Simulation summary

vdW-DF-C09 run on ScLaB2O6 (R-3, #148), +1.5% [11-20] uniaxial strain finished: volume = 12 Å³ per atom
revPBE run on MgNi4Ge (P-6m2, #187), under 10 GPa finished: density of states within about 0.2 eV of the Fermi level = 0.661 states/eV per atom
optB86b-vdW run on In4Sb3I3 (P2/m) finished: calculated band gap = 0.0 eV
DFT (LDA) run on ZnMgSe2 (P3m1, #156) finished: calculated band gap = 1.6 eV
DFT (LDA) run on AlGa3N2P2 (Cm, #8), -0.8% [010] uniaxial strain finished: volume = 15 Å³ per atom
SCAN run on Mg2ZrTiO6 (P4mm) (remark: doubtful) finished: hole mass (harmonic mean over directions) = 1.971 m_e
DFT-r2SCAN run on SiC (P-6m2, #187) (remark: doubtful: it includes the strain energy of another functional's geometry) finished: energy relative to the P3m1 structure = 1479 meV/atom
SCAN run on HfCoPtSi2 (Cmme) (remark: doubtful: it includes the strain energy of another functional's geometry) finished: formation energy = -0.8 eV per atom
DFT (LDA) run on CaKI3 (P4/mbm, #127) finished: calculated smallest direct gap = 3.342 eV
rVV10 run on c-BP finished: bulk modulus = 158 GPa [experiment: bulk modulus = 173 GPa (zinc blende, elastic measurements)]
DFT (LDA) run on β-Si3N4, ε_biax = +0.8% in the (11-20) plane finished: calculated smallest direct gap = 4.240 eV [experiment: unstrained Si3N4 (c (cubic), Fd-3m): band gap = 4.8 eV]
DFT-PBEsol run on AlGaIn2Sc4N8 (Cm, #8), +3% [010] uniaxial strain finished: hole mass (harmonic mean over directions) = 0.566 m_e, energy relative to the unstrained cell = 9.597 meV/atom, uniaxial stress, positive in tension = 9.293 GPa
DFT-r2SCAN run on TiZrSi2 (Pmc2_1, #26), -1% [001] uniaxial strain finished: longest distance from Ti to its first shell of neighbours = 2.799 Å, mean transverse strain = 0.271 %
DFT-PBEsol run on anti-NiAs-type NbN, ε_biax = -0.5% in the (0001) plane finished: lattice constant a = 2.943 Å, lattice constant c = 5.519 Å, density = 8.578 g/cm³, mean distance to the nearest neighbour = 2.189 Å, shortest distance from Nb to its first shell of neighbours = 2.189 Å, longest distance from Nb to its first shell of neighbours = 2.189 Å [experiment: unstrained NbN (fcc, Fm-3m): density = 8.4 g/cm³ (298 K); unstrained NbN (δ', hexagonal, P63/mmc): a = 2.965, c = 5.535 Å]
GW (G0W0 from PBEsol) run on PtHfSi (F-43m, #216), fixed TiPtSi cell finished: calculated band gap = 1.9 eV
DFT (LDA) run on TiHfI8 (P2, #3) (remark: doubtful: it includes the strain energy of another functional's geometry) finished: formation energy = -1.2 eV per atom
AM05 run on Na4SSe (P4/mmm), -1% biaxial strain in the (001) plane finished: mean electron effective mass = 0.27 electron masses
HSE06@PBE run on SnCa2S4 (Ama2, #40), fixed Sr2SnS4 cell finished: calculated smallest direct gap = 3.331 eV
DFT-PBEsol run on TiHfSr2O6 (Fm-3m, #225), ε_biax = +2% in the (001) plane, all other strains zero (remark: doubtful) finished: energy relative to the unstrained cell = 12.79 meV/atom
DFT-PBE run on Mg2AuGe (F-43m) finished: lowest optical phonon at the zone centre (negative if imaginary) = 52.27 cm⁻¹
PW91 run on WPI (P-6m2) finished: density of states within about 0.2 eV of the Fermi level = 0.547 states/eV per atom
rev-vdW-DF2 run on Al2B4N5As (Amm2, #38) finished: density = 3.001 g/cm³, mean distance to the nearest neighbour = 1.568 Å, lattice constant a = 6.334 Å, lattice constant b = 2.654 Å, lattice constant c = 15.94 Å, mean distance from the As site to its first shell of neighbours = 1.882 Å
DFT-PBEsol run on InAl3P4 (P-43m, #215) finished: lattice constant a = 5.569 Å, density = 3.073 g/cm³, mean distance to the nearest neighbour = 2.396 Å, shortest distance from Al to its first shell of neighbours = 2.380 Å, longest distance from Al to its first shell of neighbours = 2.380 Å
HSE06@PBE run on B-type Y2O3 finished: calculated smallest direct gap = 5.964 eV [experiment: Y2O3 (Ia-3): band gap = 5.6 eV (approximate value)]
revPBE run on Pt2PdTe3 (Cmc2_1, #36), ε_biax = -2% in the (001) plane finished: density of states within about 0.4 eV of the Fermi level = 0.518 states/eV per atom
HSE06@PBE run on MgZn3O4 (I-42m), -1.5% biaxial strain in the (100) plane finished: calculated band gap = 3.0 eV [experiment: Mg0.25Zn0.75O (alloy, wurtzite, P63mc): band gap = 3.8 eV (film, 300 K, optical absorption)]
rigid-ion Morse (force field) run on Zn2MgO3 (P-3m1, #164), ε_biax = +3% in the (0001) plane finished: energy relative to the unstrained cell = 18.10 meV/atom, mean in-plane stress, positive in tension = 9.972 GPa
MACE-MPA-0 (machine-learned potential) run on argutite (GeO2), TiO2 (rutile) type input geometry finished: energy relative to the Pbcn structure = -34.11 meV/atom
DFT-PBEsol run on C11b CuHf2, uniaxial strain ∥ [001]: +2.4%, transverse dimensions constant finished: calculated band gap = 0.0 eV
DFT-PBEsol run on Na3ScF6 (P21/c), -2% biaxial strain in the (001) plane finished: longest distance from Sc to its first shell of neighbours = 2.027 Å, strain normal to the (001) plane = 1.895 %
DFT-PBE run on Ni3Co3Cu2 (R-3m, #166), under 20 GPa finished: net magnetic moment = 0.8 μB per atom
rev-vdW-DF2 run on PbO (Pmn21), +0.75% biaxial strain in the (010) plane finished: energy relative to the unstrained cell = 0.274 meV/atom, mean in-plane stress, positive in tension = 0.490 GPa